CaC2 in I4/mmm, #139, +2.4% biaxial strain in the (100) plane
functional: PET-OMAD-S (machine-learned potential)
remark: without LO-TO splitting
highest phonon wavenumber at q = 0 (without LO–TO splitting): 1835 cm^-1
experiment: unstrained CaC2 (I4/mmm): highest zone-centre phonon 1858 cm⁻¹ (Raman)

famatinite (Cu3SbS4)
functional: PBEsol
remark: doubtful
phonon-induced electrical resistivity parallel to the basal plane at 300 K: 68.39 μΩ cm
phonon-limited resistivity along the c axis at 300 K: 105.1 μΩ cm
λ: 0.257
electronic MFP λe (T = 300 K): 6.686 nm

fcc Zr
functional: PBE
V/N: 23 Å³/atom
experiment: Zr (Im-3m): volume 23.72 Å³/atom (diffraction)

ZnGeO3 in R-3c, #167
functional: MACE-MPA-0 (machine-learned potential)
formation energy from the elements: -1.5 eV/atom

ScInN2 in R3m
functional: PET-OMAD-S (machine-learned potential)
V/N: 15 Å³/atom

AlB2-type TiB2, at 4.5 GPa
functional: PET-OMat-S (machine-learned potential)
V/N: 8 Å³/atom
experiment: TiB2 (P6/mmm) at ambient pressure: volume 8.59 Å³/atom (diffraction)

Li2CuP in P63/mmc, #194
functional: LDA
formation energy from the elements: -0.6 eV/atom

3C-SiC, +1% biaxial strain in the (001) plane, other dimensions held
functional: PBE
remark: doubtful: the result may have an error that comes from the set-up or the analysis
electron effective mass: 0.30 m_0
experiment: unstrained SiC (zincblende, F-43m): electron mass 0.31 m_e